First-principles data

Within HSE06, wurtzite-stannite copper zinc silicon sulfide is found to have a calculated band gap E_g of 2.67 eV. In the lab, it shows a band gap of 3.25 eV (orthorhombic, wurtzite-derived).

Within r2SCAN, Ir2FeAl (space group Fm-3m) is found to have a calculated band gap E_g of 0.00 eV.

Within HSE06, CdMg₂S₃ (space group #12) is found to have a calculated band gap E_g of 2.66 eV.

AlNa₂CsO₃ (space group #12) was studied in r2SCAN, where its calculated band gap E_g equals 3.55 eV.

Within r2SCAN, TiNi2Si2 (space group I4/mmm) is found to have a calculated band gap E_g of 0.00 eV.

Within HSE06, Al₂₂Co₇O₄₀ (space group #5) is found to have a calculated band gap E_g of 4.94 eV.

GaBiF₈ (space group #12) was studied in HSE06, where its calculated band gap E_g equals 4.85 eV.

Tl₂Zn₂PdHf₈ (space group #139) was studied in r2SCAN, where its calculated band gap E_g equals 0.00 eV.

PbSn3O8 (space group Cmmm) was studied in HSE06, where its calculated band gap E_g equals 1.83 eV.

Be4Si3BC3N (space group R3m) was studied in HSE06 with spin-orbit coupling, where its calculated band gap E_g equals 1.35 eV.

Within HSE06, CdMg₂N₂ (space group #164) is found to have a calculated band gap E_g of 1.49 eV.

Within HSE06, Ba8Fe3GaS16 (space group Pm) is found to have a calculated band gap E_g of 0.00 eV.

CuLi₂AsS₄ (space group #82) was studied in DD-r2SCANH with spin-orbit coupling, where its calculated band gap E_g equals 2.64 eV.

Ca2WO5 (space group P21/c) was studied in r2SCAN, where its calculated band gap E_g equals 3.22 eV.

GaNbSb (space group #129) was studied in HSE06, where its calculated band gap E_g equals 0.00 eV.

SnRhCl₅ (space group #14) was studied in HSEsol, where its calculated band gap E_g equals 3.27 eV.

Within HSE06, beta-lutetium pyrosilicate is found to have a calculated band gap E_g of 6.52 eV. Experiment gives Lu2Si2O7 (C2/m) an optical gap of 7.15 eV (10 K, exciton peak in synchrotron VUV luminescence excitation).

Within HSE06, molybdenum trisulphide (space group #11) is found to have a calculated band gap E_g of 0.00 eV.

C₃O₆BCl₃ (space group #1) was studied in HSE06, where its calculated band gap E_g equals 6.20 eV.

Within HSE06, CaLa2O3(CO3) (space group P-62m) is found to have a calculated band gap E_g of 5.47 eV.

lanthanum dioxycarbonate (space group #15) was studied in HSE06, where its calculated band gap E_g equals 5.48 eV.

Al₇GaLa₇PbO₂₄ (space group #146) was studied in r2SCANh, where its calculated band gap E_g equals 1.50 eV.

GaAc₂N₃ (space group #63) was studied in HSE06, where its calculated band gap E_g equals 2.00 eV.

wurtzite magnesium telluride (space group #186) was studied in r2SCAN+rVV10, where its calculated band gap E_g equals 3.12 eV. In experiments on it, the band gap is 3.49 eV (β, wurtzite, direct).